{"compound": "FeNiO3", "space_group": "R-3", "system": "+2% biaxial strain in the (10-10) plane, other dimensions held", "method": "PET-OMat-S (machine-learned potential)", "E_strain [meV per atom]": 8.504, "⟨σ∥⟩ (tension positive) [GPa]": 6.341}
{"compound": "monoclinic GaAl2Sb2As", "space_group": "Cm, #8", "method": "GGA-PBEsol", "density [g/cm^3]": 4.559, "mean nearest-neighbour distance [Å]": 2.543, "cell length a [Å]": 18.41, "b-axis lattice constant [Å]": 4.239, "cell length c [Å]": 8.481, "β (conventional cell) [deg]": 103.3}
{"compound": "trigonal AuAsTe2", "space_group": "P3m1, #156", "method": "SevenNet-0 (machine-learned potential)", "remark": "doubtful: it relaxed to a cell whose proportions differ from the given one's by over 8%", "C11 [GPa]": 43.39, "C12 [GPa]": 51.12, "C13 [GPa]": 29.78, "C33 [GPa]": 29.49, "C44 [GPa]": 7.27}
{"compound": "monoclinic SnSiGe2", "space_group": "Pm, #6", "system": "-0.75% isotropic strain within the (100) plane", "method": "SevenNet-0 (machine-learned potential)", "E_strain [meV per atom]": 0.580, "⟨σ∥⟩ (tension positive) [GPa]": -0.486}
{"compound": "tetragonal BaGdMn2O5", "space_group": "P4/mmm, #123", "method": "PBE+U", "net magnetic moment μ [Bohr magnetons per atom]": 0.22}
{"compound": "hexagonal CuIn2GeO6", "space_group": "P-6m2, #187", "system": "+1.2% isotropic strain within the (0001) plane", "method": "GGA-PBEsol", "net magnetic moment μ [Bohr magnetons per atom]": 0.11}
{"compound": "alpha-tantalum", "method": "rSCAN", "atomic volume [A^3/atom]": 18.1, "experimental value": "volume = 18.06 Å³/atom (diffraction)"}
{"compound": "L12 ZnPt3", "space_group": "Pm-3m, #221", "system": "same cell size and shape as MnPt3", "method": "r²SCAN", "density of electronic states g(E) within roughly 0.2 eV on either side of the Fermi level [states/eV per atom]": 0.812, "average electron speed at the Fermi level [10⁵ m/s]": 4.724}
{"compound": "MoReS4", "system": "two-dimensional (2D) nanosheet", "method": "CHGNet 0.3.0 (machine-learned potential)", "lowest ω_opt(Γ) (< 0 if imaginary) [cm^-1]": 116.0}
{"compound": "trigonal Ta6CN2", "space_group": "P312, #149", "method": "LDA", "heat of formation [eV/atom]": -1.03}
{"compound": "hexagonal Al3V3N8", "space_group": "P-6, #174", "system": "shear strain of +2.25% between the [1-100] and [0001] directions", "method": "LDA", "remark": "doubtful", "density of electronic states g(E) within roughly 0.4 eV on either side of the Fermi level [states/eV per atom]": 0.166}
{"compound": "cubic silica", "space_group": "Fd-3m, #227", "system": "1.5 GPa", "method": "GGA-PBE", "atomic volume [A^3/atom]": 17.2, "experimental value": "SiO2 (Fd-3m) at ambient pressure: volume = 15.04 Å³/atom (diffraction)"}
{"compound": "CsPbBr2Cl", "space_group": "P4/mmm", "system": "+2% biaxial strain in the (110) plane", "method": "GGA-PBE", "E_strain [meV per atom]": 2.922, "⟨σ∥⟩ (tension positive) [GPa]": 0.576}
{"compound": "rock-salt InAs", "space_group": "Fm-3m", "method": "PBE+D3(BJ)", "density of electronic states g(E) within roughly 0.2 eV on either side of the Fermi level [states/eV per atom]": 0.572, "average electron speed at the Fermi level [10⁵ m/s]": 8.267}
{"compound": "BaSrHf2O6", "space_group": "P4/mmm", "system": "+1.2% uniaxial strain along [001]", "method": "PET-OMAD-S (machine-learned potential)", "E_strain [meV per atom]": 1.871, "stress along the uniaxial loading direction (positive for tension) [GPa]": 3.497}
{"compound": "gamma-silicon nitride", "space_group": "Fd-3m, #227", "system": "+0.75% isotropic strain within the (001) plane", "method": "non-SCC DFTB (tight binding)", "atomic volume [A^3/atom]": 8.9, "experimental value": "unstrained Si3N4 (P63/m): volume = 10.40 Å³/atom (295 K, diffraction)"}
{"compound": "tetragonal PbTi2SnO6", "space_group": "P4/mmm, #123", "method": "WC", "calculated minimum direct band gap [eV]": 1.294}
{"compound": "cubic Pb2NbZrO6", "space_group": "Fm-3m, #225", "method": "MACE-MPA-0 (machine-learned potential)", "lowest ω_opt(Γ) (< 0 if imaginary) [cm^-1]": -132.6}
{"compound": "orthorhombic BaSrHfSnO6", "space_group": "Pmmm, #47", "method": "LDA", "calculated band gap [eV]": 3.24}
{"compound": "chalcopyrite CuTlSe2", "method": "PBEsol+D3(BJ)", "calculated band gap [eV]": 0.00}
{"compound": "orthorhombic dicesium trisulfide", "space_group": "Cmc21, #36", "system": "shear strain of +3.6% between the [010] and [001] directions", "method": "r²SCAN+rVV10", "calculated minimum direct band gap [eV]": 1.705}
{"compound": "trigonal GeBi2Sb2Te7", "space_group": "P-3m1, #164", "system": "+0.5% isotropic strain within the (0001) plane", "method": "HSE06@PBE", "remark": "doubtful: the step to a band edge, which was taken from another method's bands, may not hold here", "calculated minimum direct band gap [eV]": 0.418}
{"compound": "MgCd2Zn5Te8", "space_group": "P3m1", "method": "GGA-PBEsol", "remark": "doubtful: it includes the strain energy of another functional's geometry", "heat of formation [eV/atom]": -0.42}
{"compound": "trigonal Al2NP", "space_group": "P3m1, #156", "method": "GGA-PBE", "atomic volume [A^3/atom]": 15.2}